Simulation summary

[vdW-DF-cx] ordered GeSe0.75Te0.25 (Pm): mean electron effective mass = 0.22 electron masses
[GGA-PBEsol] ZnSe (R3m), +0.5% biaxial strain in the (0001) plane: mean electron effective mass = 0.09 electron masses [experiment: unstrained ZnSe (zincblende, F-43m): electron mass 0.14 m_e]
[r2SCAN+D3(BJ)] molybdenum sulfoselenide (MoSeS) (P-3m1), +1.6% biaxial strain in the (0001) plane: mean electron effective mass = 0.56 electron masses
[GGA-PBEsol] Zn4SSe2Te (Pmm2), -2% uniaxial strain along [100]: mean electron effective mass = 0.11 electron masses
[GGA-PBE] K2PbSnBr6 (P4/mmm), at 1 GPa: mean electron effective mass = 0.15 electron masses
[GGA-PBE] dithallium carbonate (Tl2CO3) (P63/mcm): mean electron effective mass = 0.37 electron masses
[LAK] cubic SrZrO3 (Pm-3m): mean electron effective mass = 0.53 electron masses
[LDA] TlKBr2 (P-3m1): mean electron effective mass = 0.34 electron masses
[GFN1-xTB (tight binding)] SnSi5Ge6 (P-4m2) (remark: doubtful: the gap is so narrow that the bands may be inverted): mean electron effective mass = 0.35 electron masses
[GGA-PBEsol] ordered In0.25Ga0.75Se0.75S0.25 (P3m1): mean electron effective mass = 0.11 electron masses
[GGA-PBE] CuY2KS4 (Cmcm), +1% biaxial strain in the (001) plane, other dimensions held (remark: doubtful: the differences between the cells may be largely numerical noise or rounding): mean electron effective mass = 0.70 electron masses
[SCAN] ordered Sc0.75In0.25N (P21/m), +1.5% uniaxial strain along [100]: mean electron effective mass = 0.45 electron masses
[GGA-PBEsol] ZnMg5O6 (C2/m), -3.6% uniaxial strain along [100], other dimensions held: mean electron effective mass = 0.34 electron masses
[rev-vdW-DF2] AlBP2 (Pmm2): mean electron effective mass = 0.43 electron masses
[revPBE] cubic strontium titanium trioxide, at 4 GPa: mean electron effective mass = 0.60 electron masses [experiment: SrTiO3 (Pm-3m): electron mass 1.5 mₑ (a cyclotron mass, at a low temperature, by quantum oscillations, on electron-doped single crystals)]
[r²SCAN] ordered In0.8Al0.2Sb (R3m): mean electron effective mass = 0.02 electron masses
[LDA] laffittite (HgAgAsS3): mean electron effective mass = 0.79 electron masses
[GGA-PBEsol] CdMg6O7 (R-3m): mean electron effective mass = 0.53 electron masses
[rSCAN] TiSi2O6 (C222) (remark: doubtful): mean electron effective mass = 3.66 electron masses
[PBE+D3(BJ)] Cd2Sn3MgO6 (P4mm), at 3 GPa (remark: doubtful: the gap is so narrow that the bands may be inverted): mean electron effective mass = 1.26 electron masses
[GGA-PBEsol] Al2Sc2YN5 (I4mm): mean electron effective mass = 0.22 electron masses
[r²SCAN] TiSiC2 (P63mc), -3% biaxial strain in the (0001) plane: mean electron effective mass = 0.40 electron masses
[PBE+U] cuprite red copper oxide: mean electron effective mass = 0.66 electron masses [experiment: electron mass 0.99 m_e (cuprite)]
[GGA-PBEsol] AlY2ScO6 (R3): mean electron effective mass = 2.01 electron masses